We ran SevenNet-0 (machine-learned potential) on CaZn₅O₆ (R3) (remark: without LO-TO splitting) and found that its highest phonon wavenumber at q = 0 (without LO–TO splitting) is 546 cm⁻¹.
We ran DFT-PBEsol on Ni₂Zn₂BiAs (P4mm) (remark: without LO-TO splitting) and found that its highest phonon wavenumber at q = 0 (without LO–TO splitting) is 225 cm⁻¹.
When CdZnS₂ (R3m) (same cell size and shape as CdZnSe₂) is calculated with DFT (LDA) (remark: without LO-TO splitting), the highest phonon wavenumber at q = 0 (without LO–TO splitting) is 287 cm⁻¹.
As measured, SiC (3-layer polytype, F-43m) at ambient pressure has a highest zone-centre phonon of 795 cm⁻¹ (Raman). When SiC (P63/mmc) (at 8 GPa) is calculated with GFN1-xTB (tight binding) (remark: doubtful: it relaxed to a cell whose proportions differ from the given one's by over 8%; without LO-TO splitting), the highest phonon wavenumber at q = 0 (without LO–TO splitting) is 934 cm⁻¹.
When RbY₂CuS₄ (Cmcm) is calculated with PET-MAD-S 1.6 (machine-learned potential) (remark: without LO-TO splitting), the highest phonon wavenumber at q = 0 (without LO–TO splitting) is 329 cm⁻¹.
When Al₂PSb (R3m) ((112̄0) biaxial strain, ε = -2.4%) is calculated with DFT-PBEsol (remark: without LO-TO splitting), the highest phonon wavenumber at q = 0 (without LO–TO splitting) is 434 cm⁻¹.
As measured, PbTiO3 (P4mm) has a highest zone-centre phonon of 794 cm⁻¹ (tetragonal, single crystal, A1(LO3) mode, Raman). When macedonite (lead titanium oxide) is calculated with DFT-PBEsol (remark: without LO-TO splitting), the highest phonon wavenumber at q = 0 (without LO–TO splitting) is 654 cm⁻¹.
When hcp Cu (P63/mmc) is calculated with DFT-r2SCAN (remark: without LO-TO splitting), the highest phonon wavenumber at q = 0 (without LO–TO splitting) is 254 cm⁻¹.
Experiment gives unstrained WS2 (P63/mmc) a highest zone-centre phonon of 438.3 cm⁻¹ (powder, 300 K, infrared reflectance). When WS2 (P63/mmc) (+1.2% biaxial strain in the (0001) plane) is calculated with optB86b-vdW (remark: without LO-TO splitting), the highest phonon wavenumber at q = 0 (without LO–TO splitting) is 427 cm⁻¹.
We ran DFT-PBE on Li₂AgSb (Cmcm) ((001) biaxial strain, ε = +0.8%) (remark: without LO-TO splitting) and found that its highest phonon wavenumber at q = 0 (without LO–TO splitting) is 344 cm⁻¹.
We ran PET-MAD-S 1.6 (machine-learned potential) on La₂ScAlO₆ (P4/mmm) (pressure: 2.5 GPa) (remark: without LO-TO splitting) and found that its highest phonon wavenumber at q = 0 (without LO–TO splitting) is 750 cm⁻¹.
When La₂MgTl (Fm3̄m) is calculated with DFT-PBEsol (remark: without LO-TO splitting), the highest phonon wavenumber at q = 0 (without LO–TO splitting) is 185 cm⁻¹.